Computed values

Q: What does PET-MAD-S 1.6 (machine-learned potential) give for the V-Al-Sn compound V6AlSn in P3?
A: The volume is 14.4 Å³/atom.

Q: What does r2SCAN give for Ti2MnPt2CoAl2 in P-4m2?
A: The net moment is 0.25 μB/atom.

Q: What does PBEsol give for ordered In0.5AlGa0.5AsBi in Cm?
A: The shear modulus (Hill average) is 24.17 GPa, the Young's modulus (Hill average) is 62.54 GPa, the Poisson's ratio (Hill average) is 0.294, the longitudinal speed of sound in a polycrystal is 3.744 km/s, the transverse speed of sound in a polycrystal is 2.023 km/s and the elastic Debye temperature is 220.5 K.

Task: estimate the r2SCAN result for manganese bismuth oxide (MnBiO3) in Pm-3m.
Answer: volume 11.6 Å³/atom

Task: estimate the PBEsol+D3 result for ordered AgBr0.5I0.5 in P4/mmm.
Answer: volume 24.0 Å³/atom

Q: What does PET-OMat-S (machine-learned potential) give for In6P3AsSb2 in P3m1 (uniaxial strain ε = -1% along [0001])?
A: The volume is 30.1 Å³/atom.

Task: estimate the r2SCAN result for lanthanum palladium germanide (LaPd3Ge) in Imma.
Answer: energy of formation -0.77 eV/atom

Task: estimate the HSE06 result for RbPbIBr2 in Cmc21.
Answer: density 4.791 g/cm³, mean distance to the nearest neighbour 3.136 Å, lattice constant a 4.601 Å, lattice constant b 15.48 Å, lattice constant c 11.28 Å and mean distance from the Rb site to its 8 nearest neighbours 3.683 Å

Q: What does GFN1-xTB (tight binding) give for Ti3NbC2N2 in R-3m (at 3 GPa)?
A: The volume is 9.0 Å³/atom.

Q: What does SevenNet-l3i5 (machine-learned potential) give for strontium hafnium bismuth oxide (Sr2HfBiO6) in P2_1/c?
A: The shear modulus (Hill average) is 68.41 GPa, the Young's modulus (Hill average) is 174.8 GPa, the Poisson's ratio (Hill average) is 0.278, the longitudinal speed of sound in a polycrystal is 5.508 km/s, the transverse speed of sound in a polycrystal is 3.055 km/s and the elastic Debye temperature is 411.5 K.

Q: What does PBEsol+DMFT give for Sc3RhGaAl2SnGe in Ima2?
A: The largest lasting moment of a d shell in the paramagnet is 0.018 μB, the largest instantaneous moment of a d shell is 1.154 μB and the mass enhancement of the quasiparticles is 1.009.

Task: estimate the PBEsol result for Ge4SiC5 in Cm (+1.5% uniaxial strain along [010]).
Answer: volume 11.7 Å³/atom

Q: What does PBEsol give for Sn3Ge2C7 in P3m1?
A: The volume is 13.2 Å³/atom.

Experimentally, Mo (Im-3m) has a volume of 15.58 Å³/atom (diffraction).
Q: What does HSEsol give for molybdenum in I4/mmm?
A: The volume is 15.4 Å³/atom.

Measurements on C26H18N4Ni (Cmc21) at ambient pressure find a volume of 9.38 Å³/atom (150 K, diffraction).
Q: What does LDA give for C26H18N4Ni in Cmc21 (at 3 GPa)?
A: The volume is 7.6 Å³/atom.

Measurements on CO2 (Pa-3) at ambient pressure find a bulk modulus of 6.35 GPa (150 K, adiabatic).
Q: What does rVV10 give for carbon dioxide in Cmce (at 0.5 GPa)?
A: The bulk modulus is 14 GPa.

Q: What does PET-MAD-S 1.6 (machine-learned potential) give for the Hf-Ag compound HfAg3 in P4/nmm (remark: without LO-TO splitting)?
A: The top optical phonon is 165 cm-1.

Q: What does PBEsol give for rubidium scandium gallium fluoride (RbScGaF7) in Immm?
A: The volume is 13.4 Å³/atom.

Measurements on C3H5NS2 (P-1) at ambient pressure find a volume of 11.34 Å³/atom (120 K, diffraction).
Task: estimate the HSE06+D3 result for C3H5NS2 in P-1 (at 4.5 GPa).
Answer: volume 9.2 Å³/atom

Q: What does HSE12 give for ordered LaZnSi0.25Ge0.75 in C2?
A: The volume is 23.0 Å³/atom.

Q: What does vdW-DF-cx give for Ti2Ag in Cmmm?
A: The density of states within about 0.4 eV of the Fermi level is 1.536 states/eV per atom, the spin polarisation near the Fermi level is 3.02 % and the largest spin moment on one atom is 0.352 μB.

Q: What does OFR2 give for ordered Cu2GeSe1.5S1.5 in Pm?
A: The computed band gap is 0.00 eV.

Task: estimate the MVS result for ordered Sr0.5Ca0.5SO4 in R-3.
Answer: mean electron mass 0.50 m_e

Q: What does HSE12s give for the Gd-Sc-Cu compound GdScCu4 in Pnnm?
A: The computed band gap is 0.00 eV.